Computed values

PET-OMat-S (machine-learned potential) predicts that GaAl2P2N [Imm2, orthorhombic] has a compression modulus of 100 GPa.

AM05 gives TiRu [Pm-3m] (on the lattice of HfRu) a compression modulus of 112 GPa.

MACE-MPA-0 (machine-learned potential) predicts that Be2TaVP2 [P-6m2, hexagonal] (remark: doubtful: it relaxed to a cell whose proportions differ from the given one's by over 8%) has a compression modulus of 175 GPa.

DFT (LDA) gives TlCaF3 [Pm-3m, cubic] (at the lattice parameters of CsCaF3) a compression modulus of 55 GPa.

DFT (LDA) gives BaAu2Se2 [I4/mmm, tetragonal] a compression modulus of 78 GPa.

MACE-MPA-0 (machine-learned potential) predicts that TaVMoC3 [P3m1, trigonal] has a compression modulus of 337 GPa.

DFT (r2SCAN) predicts that BaSr2MgGe2O8 [P-3m1] has a compression modulus of 101 GPa.

AM05 predicts that rock-salt VC has a compression modulus of 325 GPa.

r2SCAN+D3(BJ) predicts that CsCl-type LiAg [Pm-3m, cubic] has a compression modulus of 52 GPa.

DFT-PBE gives CsCl-type TiCu a compression modulus of 129 GPa.

DFT-PBEsol predicts that ordered ZnS0.5Se0.5 [P-4m2, tetragonal] has a compression modulus of 71 GPa.

MACE-MPA-0 (machine-learned potential) predicts that PbB2SiO6 [R-3, rhombohedral] has a compression modulus of 143 GPa.

PET-OMat-S (machine-learned potential) predicts that Nb2CSi [R-3m] has a compression modulus of 179 GPa.

PET-OMat-S (machine-learned potential) predicts that Fe7Co5Ni2 [P2/m, monoclinic] has a compression modulus of 166 GPa.

Stillinger-Weber (force field) predicts that wurtzite ZnSe (wurtzite starting geometry) has a compression modulus of 63 GPa. Experiment gives ZnSe (F-43m) a bulk modulus of 59.5 GPa.

DFT (LDA) predicts that Ge5C3 [P-43m] has a compression modulus of 146 GPa.

SevenNet-0 (machine-learned potential) gives ordered Cd0.5Hg0.25Zn0.25S [P3m1, trigonal] a compression modulus of 54 GPa.

PET-OMat-S+D3(BJ) (machine-learned potential) predicts that MgCr2O4 [I41/amd] (remark: doubtful) has a compression modulus of 172 GPa. When MgCr2O4 (Fd-3m) is measured, the bulk modulus is 189.6 GPa (with its pressure derivative fixed at 4, by X-ray diffraction, on a single crystal).

DFT-PBEsol gives rock-salt HfC [Fm-3m] a compression modulus of 255 GPa. In experiments on it, the bulk modulus is 242 GPa (B1 NaCl, 298 K).

DFT-PBEsol gives ZrC [F-43m, cubic] (at the lattice parameters of SnC) a compression modulus of 157 GPa. Experiment gives unstrained ZrC (Fm-3m) a bulk modulus of 220 GPa (single crystal, 298 K).

SevenNet-l3i5 (machine-learned potential) gives Mg3ZnO4 [P4/mmm] a compression modulus of 148 GPa.

SevenNet-l3i5 (machine-learned potential) predicts that BiTiO3 [R3m, rhombohedral] has a compression modulus of 86 GPa.

DFT-PBEsol predicts that PbTi2SnO6 [P4mm] has a compression modulus of 72 GPa.

DFT-PBE gives Ba2HfNbO6 [P4/mmm, tetragonal] a compression modulus of 161 GPa.